Pt2AgCuAl4 intermetallic [Pmm2], Ge_Al (site 4 of 4), substitution level 1/16 by PET-OMat-S (machine-learned potential) -> substitution energy 0.97 eV
CoRhF6 (cobalt rhodium fluoride) [R-3], (11-20) surface, 12.4 Å thick by DFT-r2SCAN -> ionization potential 7.77 eV
Ti2PtNiSi2 (titanium platinum nickel silicide) [R3m], V_Ti (q = 0) (10-fold site), 24-atom simulation cell by DD-PBE0 (remark: doubtful) -> calculated widest gap near the Fermi level 0.378 eV, calculated gap between filled and empty levels 0.378 eV
Mg3RhPt2In3 intermetallic [P31m], In_Pt (q = 0), supercell size: 54 atoms, reference: pure elements by rev-vdW-DF2 (remark: doubtful: it includes the strain energy of another functional's geometry) -> formation energy 1.40 eV
Hf2MnRh intermetallic [Fm-3m], (110) surface, 4.5 Å thick by DFT-PBEsol -> surface energy 2.17 J/m2
Y8Al intermetallic [I4/mmm], (101) surface, 8.7 Å thick by SCAN+rVV10 -> work function 3.10 eV
BaPd3Ga2 intermetallic [P6/mmm], Si_Ga, substitution level 1/12 by r2SCAN+SOC -> density of states within about 0.4 eV of the Fermi level 0.352 states/eV per atom
MgCd3S2Se2 [R3m] by HSE03 -> electron effective mass 0.16 m_e
AgCu3 intermetallic [P4/nmm], (101) surface, 8.0 Å thick by DFT-r2SCAN -> mean distance to the nearest neighbour 2.486 Å, distance between the film's outermost nuclei 7.457 Å, shortest distance between two atoms 2.396 Å
Y4Pd3Cu intermetallic [Pmm2], Pd_i (q = 0), supercell size: 32 atoms, reference: pure elements by DFT-HSE06 (remark: doubtful: it includes the strain energy of another functional's geometry) -> formation energy -0.29 eV
ordered Hg0.2Zn0.8Te(100) [Imm2], 8.7 Å thick by vdW-DF3-opt1 -> electron affinity 3.93 eV
ordered Sr0.75Ca0.25O3 [C2] by DFT-HSE06 -> formation energy -1.43 eV/atom
Ba2Mg6In intermetallic [C2/m] by r2SCAN+SOC -> density of states within about 0.4 eV of the Fermi level 0.572 states/eV per atom
Mn6BSi2 [P-62m] by DFT-r2SCAN -> density of states within about 0.4 eV of the Fermi level 0.493 states/eV per atom, spin polarisation near the Fermi level -13.79 %, largest spin moment on one atom 3.129 μB
ZrTa2NbN4 (zirconium tantalum niobium nitride) [P4mm] by DFT-PBEsol -> bulk modulus 325 GPa
Mg2InSbN4 [Pmn21], Na_Mg, substitution level 1/16 by DFT-HSE06 (remark: doubtful) -> calculated widest gap near the Fermi level 1.231 eV
Tl4InBr5 (thallium indium bromide) [I4/m], (100) surface, 10.3 Å thick by DFT-HSE06 -> ionization potential 5.67 eV
Ta4AlC3 [P63/mmc] by HISS -> density of states within about 0.4 eV of the Fermi level 0.268 states/eV per atom
Cr2WMoN4 (chromium tungsten molybdenum nitride) [P-6m2], (11-20) surface, 4.2 Å thick by HSEsol -> density of states within about 0.2 eV of the Fermi level 0.338 states/eV per atom
La3IrNi2Zn3 intermetallic [P-62m], (10-10) surface, 18.5 Å thick by vdW-DF-cx -> density of states within about 0.2 eV of the Fermi level 0.681 states/eV per atom
AgCu3Au4Sn4 intermetallic [C2/m], (010) surface, 13.1 Å thick by HISS (remark: doubtful: the k-mesh, or the interpolation on it, may be too coarse) -> work function 4.76 eV
Ba2PtAuAl4, (010) film, about 8 Å thick (on the ordered crystal's own axes), with In for the outermost Al by GAM -> density of states within about 0.2 eV of the Fermi level 0.727 states/eV per atom
RuPt4NiSi4 (ruthenium platinum nickel silicide) [Pm] by r2SCAN+rVV10 -> density of states within about 0.4 eV of the Fermi level 0.403 states/eV per atom
chalcopyrite CdGeP2 [I-42d], Te substituting for P, 1 in 16 by DFT-PBEsol -> substitution energy 0.95 eV
HfRu2Ge (hafnium ruthenium germanide) [Fm-3m] by DFT-PBEsol -> volume 14.8 Å³/atom
Ta2Nb3C2N3 [P3m1], Se substituting for C (next to 6 Ta), 1 in 8 by DFT-r2SCAN -> substitution energy 1.63 eV
NaCrSe2 (sodium chromium selenide) [R3m] by DFT-HSE06 -> magnetic moment 0.75 μB/atom [experiment: NaCrSe2 (R-3m): saturation moment per atom = 0.75 μB (single crystal, in a saturating field, 2 K, SQUID magnetometry)]
ordered Ta0.75Nb0.25Ru3 [Im-3m] by PET-MAD-S 1.6 (machine-learned potential) -> volume 14.6 Å³/atom
TiSn4S8Se2 [C2/m], nanosheet, 1 monolayer by PET-OMAD-S+D3(BJ) (machine-learned potential) -> cleavage energy 0.54 J/m2
Sc5O2 (scandium oxide) [P-1] by DFT (LDA) -> density of states within about 0.4 eV of the Fermi level 1.092 states/eV per atom
cubic lanthanum oxide, Mo_La (site 1 of 2), substitution level 1/16 by DFT-HSE06 (remark: doubtful) -> calculated widest gap near the Fermi level 2.373 eV [experiment: La2O3 (C-form, Ia-3): optical gap = 5.6 eV (film, onset of strong absorption, UV absorption edge)]
HgSbAs [R3m], (11-20) surface, 3.9 Å film by TM (remark: doubtful: it includes the strain energy of another functional's geometry) -> surface energy 0.42 J/m2